When Ac2Cl2SSe (space group P-4m2) is calculated with SevenNet-l3i5 (machine-learned potential), the mean atomic volume is 31 Å³ per atom.

When AlAs4In4Sb (space group R3m) is calculated with PET-OMat-S (machine-learned potential), the mean atomic volume is 30 Å³ per atom.

We ran r²SCAN on anatase HfO2 (+2% uniaxial strain along [001]) and found that its mean atomic volume is 14 Å³ per atom. When unstrained HfO2 (P21/c) is measured, the volume is 11.53 Å³/atom (diffraction).

We ran r²SCAN on Ga4Al2N4SbP (space group Cm) and found that its mean atomic volume is 15 Å³ per atom.

We ran r²SCAN on BaNbO6SrZr (space group F-43m) and found that its mean atomic volume is 14 Å³ per atom.

When TiAuAl (space group P-6m2) is calculated with MACE-MPA-0 (machine-learned potential), the mean atomic volume is 17 Å³ per atom.

We ran r²SCAN on LiRu (space group P-6m2) and found that its mean atomic volume is 13 Å³ per atom.

We ran HSE on PdPt2Si (space group Fmmm) and found that its mean atomic volume is 14 Å³ per atom.